* rhombohedral Nb$_3$Ti$_2$Mo$_2$ (#166): HISS volume 16.7 Å³/atom
* FeNiCo6Al4 (Pmmm), 2 + 2 superlattice: GGA-PBEsol formation energy -0.38 eV/atom
* hexagonal Na$_2$NiCuAs$_2$ (#187): HSE06 hybrid DFT computed band gap 0.00 eV
* tetragonal hafnium germanate (HfGeO$_4$) (#141): HSE06 hybrid DFT volume 11.5 Å³/atom; vs experiment: HfGeO4 (I41/a): volume 10.34 Å³/atom (diffraction)
* hexagonal Ti$_2$ZnN (#194): SOGGA density of states within about 0.4 eV of the Fermi level 0.534 states/eV per atom
* monoclinic Cs$_3$RbSn$_4$Bi$_2$Sb$_2$ (#8), 1:1 superlattice: r²SCAN-L (remark: doubtful: the gap is so narrow that the bands may be inverted) mean electron effective mass 0.32 m_e
* rhombohedral Hf$_3$Ti$_3$Te$_4$Se$_2$ (#155), 1:1 superlattice: revTPSS (remark: doubtful: it includes the strain energy of another functional's geometry) formation energy -0.88 eV/atom
* orthorhombic Y$_2$SnGe (#38), 3:3 superlattice: HSE06 hybrid DFT formation energy -0.92 eV/atom
* hexagonal YPtNiIn (#186): MACE-MPA-0 (machine-learned potential) formation energy -0.69 eV/atom
* monoclinic Al$_3$Ga$_3$N$_3$P$_2$As (#6), 1:1 superlattice: SevenNet-0 (machine-learned potential) shear modulus (Hill average) 33.49 GPa, Young's modulus (Hill average) 88.53 GPa, highest zone-centre vibration of the computed cell 556.7 cm⁻¹, Poisson's ratio (Hill average) 0.322, Vickers hardness (empirical estimate) 5.057 GPa, longitudinal speed of sound in a polycrystal 5.601 km/s
* hexagonal ZnCoPd$_6$ (#187), 1:1 superlattice: SevenNet-l3i5 (machine-learned potential) volume 14.8 Å³/atom
* trigonal NbSeS (#156), 2:2 superlattice: PBEsol+DMFT largest lasting moment of a d shell in the paramagnet 0.173 μB, largest instantaneous moment of a d shell 1.707 μB, mass enhancement of the quasiparticles 1.123
* rhombohedral Ga$_2$AlInO$_4$ (#166), 2:2 superlattice: GGA-PBEsol volume 12.2 Å³/atom
* tetragonal Ta$_3$Ni$_2$ (#139): GGA-PBEsol formation energy -0.18 eV/atom
* cubic Ti$_3$Pt (#221): GGA-PBEsol density of states within about 0.4 eV of the Fermi level 1.504 states/eV per atom
* rhombohedral niobium diselenide (NbSe$_2$) (#166): r²SCAN-L density of states within about 0.4 eV of the Fermi level 0.553 states/eV per atom
* trigonal Ce$_2$Au$_2$SiGe (#156), 1:1 superlattice: GGA-PBEsol volume 21.5 Å³/atom
* tetragonal VZnAlGa (#119), 3:3 superlattice: r2SCAN meta-GGA density 6.236 g/cm³, mean distance to the nearest neighbour 2.586 Å, lattice constant a 3.658 Å, lattice constant c 25.44 Å, mean distance from Ga to its 12 nearest neighbours 2.737 Å, mean distance from Al to its 12 nearest neighbours 2.720 Å
* BaHOBr (P63mc): MACE-MPA-0 (machine-learned potential) formation energy -2.17 eV/atom
* orthorhombic IrSiP (#31): DFT-LDA computed band gap 0.00 eV
* Pt2B (P4/mmm): GGA-PBEsol bulk modulus 281 GPa
* TiNbFe3Pt3 (Pmm2), 1 + 1 superlattice: GGA-PBEsol mean distance from Ti to its 12 nearest neighbours 2.673 Å
* monoclinic MgCdTe$_2$ (#12): GGA-PBEsol density of states within about 0.4 eV of the Fermi level 0.332 states/eV per atom
* tetragonal La$_2$Lu$_2$SiGeO (#107), 1:1 superlattice: HSE12s computed band gap 0.00 eV